DFT results

At the r2SCAN+SOC level, K5AuI4 (potassium gold iodide) (space group C2/m) shows a calculated smallest direct gap of 3.664 eV.
At the M06-HF level, Zn3MgS2Se2 (space group R3m) (+0.5% axial strain in the [0001] direction) shows a calculated smallest direct gap of 7.708 eV.
At the vdW-DF-cx level, SnPb2SeS2 (space group C2/c) (remark: doubtful: the gap is so narrow that the bands may be crossed or inverted) shows a calculated smallest direct gap of 0.086 eV.
At the GW (G0W0 from HSE06) level, TlInCd2F4Cl2 (space group I4mm) (at 1 GPa) shows a calculated smallest direct gap of 4.851 eV.
According to evGW0@r2SCAN, Ba2LaTaO6 (space group I4/m) has a calculated smallest direct gap of 5.543 eV.
According to hybrid DFT (HSE06), SnCu2MgTe3Se (space group Cm) has a calculated smallest direct gap of 0.935 eV.
According to LDA (VWN), luzonite-type In0.25Ga0.75P (space group P-43m) has a calculated smallest direct gap of 1.016 eV.
At the PBEsol+D3(BJ) level, hexagonal Na3Sb (space group P63/mmc) shows a calculated smallest direct gap of 0.613 eV. Experiment gives it a band gap of 1.1 eV (α).
At the HSE06+D3(BJ) level, BaBi2O4 (space group C2/m) (at 6 GPa) shows a calculated smallest direct gap of 3.504 eV.
According to hybrid DFT (HSE06), Bi2GeO5 (space group Cmc21) has a calculated smallest direct gap of 3.860 eV. Experiment gives Bi2GeO5 (orthorhombic, Cmc21) an optical gap of 3.35 eV (powder, nanostructure, from absorption edge near 370 nm, nanosheet microflowers, UV-vis diffuse reflectance).
According to GW (G0W0 from HSE06), CdZnSSe (space group Cm) (under an applied pressure of 1.5 GPa) has a calculated smallest direct gap of 2.620 eV. Experiment gives Cd0.5Zn0.5S0.5Se0.5 (wurtzite, P63mc) a band gap of 2.43 eV (film, 300 K, optical transmission).
At the rev-vdW-DF2 level, Zn2BaCs2Se3S (space group Cm) shows a calculated smallest direct gap of 1.423 eV.
According to DFT (PBEsol), Ga2Si2S3O3 (space group P1) (constrained to the Al2Si2S3O3 lattice) has a calculated smallest direct gap of 2.045 eV.
According to HSE12+SOC, In4CdSb4Se (space group R3m) has a calculated smallest direct gap of 0.222 eV.
According to DFT-LDA, Y2H2SeS3 (space group Pm) (+1.5% strain along the [010] axis, no transverse cell relaxation) has a calculated smallest direct gap of 2.149 eV.
According to hybrid DFT (HSE06), scheelite-type scandium orthovanadate (biaxially strained by -2% in the (110) plane) has a calculated smallest direct gap of 3.671 eV. Measurements on unstrained ScVO4 (I41/amd) find an optical gap of 3.49 eV (77 K, lowest band of the luminescence excitation spectrum).
At the DFT-LDA level, MgGeN2 (space group R3m) shows a calculated smallest direct gap of 0.255 eV. In the lab, MgGeN2 (Pna21) shows a band gap of 4.28 eV (film, optical transmittance).
According to mTASK, Ga2Al2PSb3 (space group Pmm2) has a calculated smallest direct gap of 1.075 eV.
At the hybrid DFT (HSE06) level, ordered Cd0.25Zn0.75Te (space group P3m1) shows a calculated smallest direct gap of 1.843 eV.
At the HSE03 level, luzonite Cu3AsS4 (+3% strain along the [100] axis, no transverse cell relaxation) (remark: doubtful) shows a calculated smallest direct gap of 0.936 eV. In the lab, unstrained Cu3AsS4 (I-42m) shows a band gap of 1.2 eV.
According to r2SCAN+D3(BJ), 2H-tungsten(IV) selenide has a calculated smallest direct gap of 1.607 eV. Experimentally, WSe2 (P63/mmc) has a smallest direct gap of 1.69 eV (0 K, reflectance of the A exciton).
At the B3PW91 level, ordered Sn0.125Si0.875 (space group Amm2) (+1.5% axial strain in the [001] direction) shows a calculated smallest direct gap of 1.468 eV.
According to hybrid DFT (HSE06), calcium indium oxide (space group Fd-3m) has a calculated smallest direct gap of 3.581 eV. As measured, CaIn2O4 (orthorhombic, Pnma) has a band gap of 3.88 eV (powder, diffuse reflectance).
According to DFT (r2SCAN), AlB6N4P3 (space group R3m) (biaxially strained by +1.5% in the (0001) plane) has a calculated smallest direct gap of 1.081 eV.